Calculated properties

We ran HSE06 on AgYNa2I5Br in P1, #1 and found that its calculated lowest direct bandgap is 4.218 eV.
We ran evGW0@r²SCAN on CaKRbH4 in I4mm, #107 and found that its calculated lowest direct bandgap is 6.742 eV.
When Bi4Sb2S3 in P-3m1 (+2.25% biaxial strain in the (0001) plane, other dimensions held) is calculated with DD-r²SCANH, the calculated lowest direct bandgap is 0.831 eV.
When AlB2N3 in Imm2 is calculated with HSE06, the calculated lowest direct bandgap is 4.754 eV.
When SrCa3S4 in P4/mmm (+0.75% uniaxial strain along [110]) is calculated with BEEF-vdW, the calculated lowest direct bandgap is 2.638 eV.
When CdZnSSe in Pmm2 (+2.4% biaxial strain in the (001) plane, other dimensions held) is calculated with PBE0, the calculated lowest direct bandgap is 2.538 eV. In experiments on Cd0.5Zn0.5S0.5Se0.5 (wurtzite, P63mc), the band gap is 2.45 eV (film, 300 K, optical transmission).
When SnTiS4 in P3m1, #156 is calculated with HSE06+D3(BJ), the calculated lowest direct bandgap is 1.409 eV.
When perovskite cadmium metastannate is calculated with r2SCAN, the calculated lowest direct bandgap is 1.618 eV. In experiments on CdSnO3 (Pnma), the band gap is 3.0 eV (powder).
When MgC2 (magnesium dicarbide) in C2/m, #12 is calculated with PBEsol, the calculated lowest direct bandgap is 3.483 eV.
We ran HSE06 on LiSnN in P63mc (on the lattice of LiGeN) and found that its calculated lowest direct bandgap is 1.672 eV.
We ran HSE06 on Ag3PS4 in P-43m and found that its calculated lowest direct bandgap is 1.963 eV, its hole effective mass (harmonic mean over directions) is 0.733 m₀, its Hill shear modulus is 14.04 GPa, its VRH Young's modulus is 38.59 GPa, its elastic stiffness coefficient c11 is 67.20 GPa and its elastic stiffness coefficient c12 is 43.12 GPa. As measured, Ag3PS4 (Pmn21) has a band gap of 2.43 eV (powder, diffuse reflectance).
We ran HSE06 on CaKI2Br in P1, #1 ((001) biaxial strain, ε = +3%) and found that its calculated lowest direct bandgap is 4.886 eV.